DFT results

Formula  Space group  Case  Method  Remark  Result  experiment
trigonal SrMg2N2  P-3m1  -1.2% equibiaxial strain in (0001)  MACE-MPA-0+D3(BJ) (machine-learned potential)  -  strain energy Es 2.860 meV atom⁻¹; average of the two in-plane principal stresses (tension taken as positive) -2.764 GPa  -
monoclinic FeCo4  C2/m  uniaxially strained by +2% along [100]  optB88-vdW  -  net magnetization 1.77 μB per atom  unstrained Fe0.2Co0.8 (alloy): saturation moment per atom 1.95 μB
orthorhombic GaAl2N3  Immm  +1% equibiaxial strain in (001)  PBE+D3(BJ)  -  theoretical E_gap 2.44 eV  GaAl2N3 (alloy, P63mc): band gap 4.87 eV (film, optical transmittance and reflectance)
SrTiO3  Amm2  -1% biaxial strain in the (010) plane  DFT-PBE  -  strain energy Es 2.726 meV atom⁻¹; average of the two in-plane principal stresses (tension taken as positive) -3.361 GPa  -
rock salt sodium fluoride  -  -  DFT (r2SCAN)  -  reciprocal of the direction-averaged inverse hole effective mass 2.430 m0; melting temperature Tm 1280 K  melting point 1261 K (NaCl type)
monoclinic RuCo2PdSi8  P2/m  -  MACE-MPA-0 (machine-learned potential)  -  enthalpy of formation -0.37 eV atom⁻¹  -
trigonal ordered MoS0.5Se1.5  P-3m1  +1.5% biaxial strain parallel to (0001), zero out-of-plane strain  GFN1-xTB (tight binding)  doubtful: it relaxed to a cell whose proportions differ from the given one's by over 8%  theoretical Eg^dir 0.991 eV  -
orthorhombic BaSrTi2O6 (BST 50/50)  Pmm2  -  DFT-PBEsol  -  distance from barium to the furthest atom in its first coordination sphere 2.870 Å  -
rhombohedral Hf4ZrC4O  R3m  -  DFT-PBE  -  ρ_calc 11.49 g/cm3; mean nearest-neighbour distance 2.283 Å; lattice parameter a 3.292 Å; unit-cell parameter c 40.15 Å; mean O-site bond distance (CN = 6) 2.389 Å  -
monoclinic SnGeSb4Se8  Cm  -  PET-OMat-S (machine-learned potential)  -  lowest optical phonon frequency at Γ (imaginary shown as negative) -100.5 cm^-1  -
Co2ZnSn  P4/mmm  spins ferromagnetic  MS2  -  electronic density of states near the Fermi level (within about 0.4 eV) 0.528 states/eV per atom; spin polarization near the Fermi level -4.16 %; highest spin magnetic moment among all atomic sites 0.756 Bohr magnetons  -
trigonal ordered Hg0.5Cd0.5Se  P3m1  at p = 3 GPa  RPBE  -  theoretical E_gap 0.00 eV  -